{"compound": "LaAu(CO3)2", "space_group": "C2/c", "method": "r2SCAN", "electric field gradient Vzz at Au [×10²¹ V/m²]": -33.9, "asymmetry parameter η of the Au EFG tensor": 0.16}
{"compound": "YP7", "space_group": "No. 14", "system": "mobile holes (h⁺)", "method": "r²SCAN + spin-orbit coupling", "remark": "The undoped crystal's own electrons and holes change the coefficient by 10 μV/K or more up to 10¹⁸ per cm³ at 600 K and up to 10¹⁹ at 900 K, and the second set's often at heavier doping and lower temperature too. Those values, of which some even have their sign reversed, hang on the gap, and on giving electrons and holes the same relaxation time. r2SCAN usually makes a gap too narrow. HSE06 gives these bands a gap of 1.14 eV", "thermoelectric power at 900 K and a carrier density of 1e+18 cm⁻³ [μV K⁻¹]": -10}
{"compound": "SmPaSe4", "space_group": "No. 12", "method": "r²SCAN+rVV10", "remark": "4f levels left out", "SOC-corrected formation energy [eV per atom]": -1.766}
{"compound": "Na3FeIn2O6", "space_group": "C2/m", "method": "r²SCAN + spin-orbit coupling", "orbital moment per Fe atom for M ∥ [1 0.90 −0.18] [μ_B]": 0.016, "Fe orbital moment for magnetization along [1 −1 −3] [μ_B]": 0.016}
{"compound": "YIrIn4Ga", "space_group": "P4/mmm", "method": "r2SCAN", "electric field gradient Vzz at Ir [×10²¹ V/m²]": 5.09, "asymmetry parameter η of the Ir EFG tensor": 0.00, "Ir quadrupolar coupling constant CQ (absolute value) [MHz]": 100, "max. NQR freq. (Ir) [MHz]": 50.2}
{"compound": "tetragonal ZrO2", "system": "hafnium-on-zirconium substitution, in the growth limit that most favours this defect", "method": "r²SCAN with HSE06 band edges", "remark": "further charges may be stable", "E_f(q = 0, EF = E_VBM) [eV]": 0.15}
{"compound": "bismuth germanate (100) (I-43d) grown on tin monoxide (001) (P4/nmm)", "method": "r²SCAN+rVV10", "separation work [J/m^2]": 0.42}
{"compound": "EuRhF6", "space_group": "No. 2", "method": "r²SCAN shifted to the HSE06 gap", "maximum theoretical PV efficiency for a 0.5-micrometer-thick absorber (direct absorption only) [%]": 13.4}
{"compound": "Y2NiIrSi4", "space_group": "No. 38", "method": "r2SCAN", "asymmetry parameter η of the Ni EFG tensor": 0.31, "electric field gradient Vzz at Ir [×10²¹ V/m²]": 3.25, "asymmetry parameter η of the Ir EFG tensor": 0.68}
{"compound": "Cr2MnSnN", "space_group": "No. 123", "method": "r²SCAN + spin-orbit coupling", "orbital contribution to the Cr magnetic moment with spins oriented along the c axis [μ_B]": -0.014, "orbital contribution to the Mn magnetic moment with spins oriented along the c axis [μ_B]": 0.020, "m_orb(Cr) for M ∥ b [μ_B]": -0.006, "m_orb(Mn) for M ∥ b [μ_B]": 0.008}
{"compound": "Mn2Pd3Pt", "space_group": "Cmmm", "method": "r²SCAN + spin-orbit coupling", "m_orb(Mn) for M ∥ b [μ_B]": 0.019, "orbital contribution to the Mn magnetic moment with spins oriented along the c axis [μ_B]": 0.027}
{"compound": "Cs2IrBrCl5", "space_group": "No. 107", "system": "193Ir nuclear gamma resonance (NGR) spectrum", "method": "r²SCAN+rVV10", "QS(Ir) [mm/s]": 5.46, "electric field gradient Vzz at Ir [×10²¹ V/m²]": 34.5, "asymmetry parameter η of the Ir EFG tensor": 0.40}
{"compound": "zinc silicon arsenide (110) (I-42d) with a SiGe(110) (F-43m) overlayer", "method": "r²SCAN+rVV10 with dielectric-dependent hybrid r²SCAN band edges", "remark": "not checked against measurements", "ΔEv (SiGe relative to ZnSiAs2) [eV]": 0.52, "ΔEc (SiGe relative to ZnSiAs2) [eV]": -0.24}
{"compound": "Mg8PdAu2", "space_group": "No. 12", "method": "r2SCAN", "Au quadrupolar coupling constant CQ (absolute value) [MHz]": 118, "max. NQR freq. (Au) [MHz]": 66.0}
{"compound": "RbCr(SO4)2", "space_group": "No. 147", "system": "T/K = 300", "method": "r²SCAN+U", "50% thermal conductivity accumulation frequency [cm⁻¹]": 68}
{"compound": "PbVO3Cl", "space_group": "No. 62", "system": "geometry: r2SCAN-rVV10", "method": "G₀W₀@PBE", "computed smallest direct gap [eV]": 3.71, "experimental value": "band gap = 2.25 eV (powder, diffuse reflectance)"}
{"compound": "ZrTaCo2Ir2Zn2", "space_group": "No. 115", "method": "r²SCAN + spin-orbit coupling", "MAE/V [MJ/m³]": -3.95, "magnetic anisotropy ΔE [meV per magnetic atom]": -1.4}
{"compound": "CdAl4Sb4S", "space_group": "No. 160", "method": "HSE06 + spin-orbit coupling", "intrinsic a-axis thermopower at 600 K [μV K⁻¹]": 16}
{"compound": "magnesium germanium phosphide (110) (I-42d) with a SiGe(110) (F-43m) overlayer", "method": "r²SCAN+rVV10", "remark": "not checked against measurements", "ΔEc (SiGe relative to MgGeP2) [eV]": 0.13}
{"compound": "La2Ag3Au4", "space_group": "No. 69", "method": "r2SCAN", "Au quadrupolar coupling constant CQ (absolute value) [MHz]": 182, "max. NQR freq. (Au) [MHz]": 100}
{"compound": "germanium telluride (11-20) (R3m) contacted by Bi4Se3(0001) (R-3m)", "method": "r²SCAN+rVV10 with HSE06 band edges", "remark": "this method failed a lab check: a barrier's change between two metals on one substrate", "Schottky barrier Φp [eV]": 0.14}
{"compound": "RuAuSb6", "space_group": "No. 12", "method": "r²SCAN+rVV10", "Au quadrupolar coupling constant CQ (absolute value) [MHz]": 17.0, "max. NQR freq. (Au) [MHz]": 8.98}
{"compound": "SrIr4SnP2", "space_group": "P4/mmm", "method": "r2SCAN", "Ir quadrupolar coupling constant CQ (absolute value) [MHz]": 429, "max. NQR freq. (Ir) [MHz]": 225}
{"compound": "Hg2(H4TeO6)(H6TeO6)·2H2O", "space_group": "No. 2", "method": "r²SCAN+rVV10", "electric field gradient Vzz at Hg [×10²¹ V/m²]": -55.4, "asymmetry parameter η of the Hg EFG tensor": 0.28, "Hg quadrupolar coupling constant CQ (absolute value) [MHz]": 518, "max. NQR freq. (Hg) [MHz]": 263}
{"compound": "V", "space_group": "Im-3m", "method": "optB88-vdW", "elastic modulus C44 [GPa]": 8.5, "elastic modulus C66 [GPa]": 8.5, "experimental value": "C44 = 42.6 GPa (cubic, single crystal, 293 K)"}
{"compound": "LaPtAuAl5", "space_group": "Imm2", "method": "r2SCAN", "electric field gradient Vzz at Pt [×10²¹ V/m²]": 4.16, "asymmetry parameter η of the Pt EFG tensor": 0.70}
{"compound": "amorphous Al20La20O60", "system": "gold interstitial", "method": "HSE06", "remark": "this method missed its lab check; a learned potential made the glass; only 3 of 6 sites gave a value", "σ of the vertical level E − EV over sites, q = +3 → +2 [eV]": 0.85}
{"compound": "MgTe2O5", "space_group": "No. 60", "system": "iron-on-magnesium substitution", "method": "r²SCAN with HSE06 band edges", "remark": "further charges may be stable", "classical activation energy for non-radiative electron capture by a centre of charge +1 [eV]": 0.37, "Eem (radiative e⁻ capture, initial charge +1) [eV]": 1.01}
{"compound": "TaNiP2", "space_group": "No. 62", "method": "r²SCAN + spin-orbit coupling", "remark": "The undoped crystal's own electrons and holes change the coefficient by 10 μV/K or more up to 10²¹ per cm³ at 300 K, up to 10²¹ at 600 K and up to 10²¹ at 900 K, and the second set's often at heavier doping and lower temperature too. Those values hang on the overlap, and on giving electrons and holes the same relaxation time. r2SCAN can close a real gap", "intrinsic a-axis thermopower at 300 K [μV K⁻¹]": -2, "intrinsic a-axis thermopower at 600 K [μV K⁻¹]": -10}
{"compound": "Bi2Ge3Se6", "space_group": "No. 160", "system": "mobile holes (h⁺)", "method": "HSE06 + spin-orbit coupling", "thermoelectric power at 300 K and a carrier density of 1e+21 cm⁻³ [μV K⁻¹]": 6}
{"compound": "TaV5Pt2", "space_group": "No. 115", "method": "r2SCAN", "electric field gradient Vzz at Pt [×10²¹ V/m²]": -2.81, "asymmetry parameter η of the Pt EFG tensor": 0.37}
{"compound": "Hf2NbMn9", "space_group": "R-3m", "method": "r²SCAN + spin-orbit coupling", "orbital moment of Hf for a-axis magnetisation [μ_B]": -0.022, "orbital moment per Hf atom for M ∥ [0.50 1 −0.10] [μ_B]": -0.026}